PET-MAD-S 1.6 (machine-learned potential) predicts that a 2D slab of Sn$_2$SSe (uniaxially strained in-plane by +1.6%, normal to a shortest lattice vector) has an energy relative to the unstrained cell of 0.440 meV/atom and a uniaxial stress, positive in tension of 0.284 N/m.

MACE-MPA-0 (machine-learned potential) gives Nb$_2$TiVO$_8$ (Cm, no. 8) (under biaxial strain of -1.6% in the (001) plane) a volume of 13.2 Å³/atom.

PBE+D3 predicts that SnO2 (Imma) has a calculated smallest direct gap of 1.809 eV. Experimentally, SnO2 (tetragonal, P42/mnm) has a band gap of 3.6 eV.

DFT (PBEsol) predicts that Al$_8$As$_7$Sb (Pm, no. 6) (-1.2% uniaxial strain parallel to [010]) has a calculated smallest direct gap of 1.135 eV.

DFT (PBEsol) gives SnZn3Hf4O12 (Im-3) (+2.4% uniaxial strain along [110]) an energy relative to the unstrained cell of 4.140 meV/atom and a uniaxial stress, positive in tension of 4.918 GPa.

DFT-LDA gives 4H-copper (P6$_3$/mmc, no. 194) a volume of 11.1 Å³/atom. As measured, Cu (Fm-3m) has a volume of 11.50 Å³/atom (diffraction).

DFT (PBEsol) predicts that Ba$_2$InSbSe$_5$ (Cmc2$_1$, no. 36) has an energy of formation of -1.18 eV/atom.

DFT (PBE) predicts that Ca$_2$TiSiO$_6$ (P4/mmm, no. 123) (-0.75% uniaxial strain parallel to [001]) has a volume of 10.5 Å³/atom. Measurements on unstrained Ca2TiSiO6 (Fm-3m) find a volume of 10.17 Å³/atom (diffraction).

DFT (PBE) predicts that O3-sodium cobalt oxide (remark: doubtful) has a static permittivity of 11.0.

DFT (PBEsol) predicts that Ga$_2$AlAs$_3$ (P3m1, no. 156) (under biaxial strain of +2.4% in the (0001) plane) has a lowest optical phonon at the zone centre (negative if imaginary) of 54.58 cm⁻¹.

PBE+D3(BJ) gives Se (selenium) (P3$_1$21, no. 152) (-2% uniaxial strain parallel to [11$\bar{2}$0]) a mean electron mass of 0.09 m_e.

DFT (PBEsol) gives Co$_3$Cu$_2$ (C2/m, no. 12) (under biaxial strain of -0.8% in the (100) plane) a net moment of 0.96 μB/atom.

DFT (PBEsol) gives PbCdS$_2$O$_6$ (Pm, no. 6) a mean electron mass of 1.08 m_e.

GW (G0W0 from PBE) gives PbSnSSe (Pm, no. 6) (under biaxial strain of -2% in the (001) plane) a calculated smallest direct gap of 0.938 eV.

DFT (PBEsol) predicts that Ag$_3$Bi (Pm$\bar{3}$m, no. 221) has a bulk modulus of 91 GPa.

PET-MAD-S 1.6+D3(BJ) (machine-learned potential) predicts that K$_4$I$_3$Cl (Pm$\bar{3}$m, no. 221) has a shear modulus (Hill average) of 8.26 GPa, a Young's modulus (Hill average) of 20.79 GPa, an elastic constant C11 of 37.51 GPa, an elastic constant C12 of 2.71 GPa, an elastic constant C44 of 4.76 GPa and a Poisson's ratio (Hill average) of 0.258.

DFT (PBE) predicts that NaLuS$_2$ (sodium lutetium sulfide) (R$\bar{3}$m, no. 166) (+1.2% [1$\bar{1}$00]/[11$\bar{2}$0] shear strain) has a calculated smallest direct gap of 3.205 eV.

revPBE gives Al$_2$NP (R3m, no. 160) (under biaxial strain of +1.5% in the (0001) plane) (remark: without LO-TO splitting) a top optical phonon of 621 cm-1.

DFT (PBEsol) predicts that SnSi$_6$C$_7$ (R3m, no. 160) (at a pressure of 4 GPa) has a mean electron mass of 0.42 m_e.

DFT (PBE) gives GeTiO$_4$ (Cmmm, no. 65) a calculated band gap of 1.23 eV.

mBJ predicts that Sc$_2$GeSiO$_7$ (Cm, no. 8) (remark: doubtful) has a hole mass (harmonic mean over directions) of 3.158 m_e.

PBE+D4+U predicts that a sheet of ZnO (+1.5% biaxial strain in its plane) has an electron affinity of 3.35 eV.

SevenNet-l3i5 (machine-learned potential) gives SrCaRu2O6 (Imm2) (-1.5% uniaxial strain along [100]) a volume of 12.2 Å³/atom.

PBE+D3(BJ) gives WVS4 (tungsten vanadium sulfide) (R3m, no. 160) an energy of formation of -0.97 eV/atom.

DFT-LDA predicts that Sn$_6$C$_5$ (C2/m, no. 12) has a density of states within about 0.4 eV of the Fermi level of 0.296 states/eV per atom.

HSE06@PBE gives NaYF$_4$ (sodium yttrium fluoride) (R$\bar{3}$m, no. 166) a calculated band gap of 9.29 eV.

rev-vdW-DF2 gives Ta$_3$NbC$_4$ (Cmmm, no. 65) a volume of 11.0 Å³/atom.

DFT (PBEsol) gives trigonal tellurium (-0.75% uniaxial strain parallel to [11$\bar{2}$0]) a lattice constant a of 4.312 Å, a lattice constant c of 5.974 Å, a density of 6.640 g/cm³, a mean distance to the nearest neighbour of 2.912 Å, a shortest distance from Te to its first shell of neighbours of 2.911 Å and a longest distance from Te to its first shell of neighbours of 2.914 Å. Experiment gives unstrained Te (hexagonal (trigonal symmetry), P3121) a density of 6.24 g/cm³ (298 K). Experiment gives unstrained Te (selenium type, hexagonal, P3121) a = 4.457, c = 5.929 Å.

DFT (PBEsol) gives CaSnPbCl6 (P312) (-2.4% biaxial strain in the (0001) plane) a hole mass (harmonic mean over directions) of 0.882 m_e, an energy relative to the unstrained cell of 3.351 meV/atom and a mean in-plane stress, positive in tension of -0.699 GPa.

DFT (PBEsol) gives LiNbWO$_6$ (R3, no. 146) a calculated band gap of 2.79 eV.

DFT (PBEsol) gives beta-cobalt a density of 9.323 g/cm³, a mean distance to the nearest neighbour of 2.458 Å, a lattice constant a of 3.476 Å and a mean distance from the Co site to its 12 nearest neighbours of 2.458 Å. Measurements on it find a density of 8.8 g/cm³ (fcc, 298 K) and a = 3.54 Å (fcc, 300 K).

RPBE predicts that PtNi3Ge4 (P4/mmm) has a volume of 14.4 Å³/atom.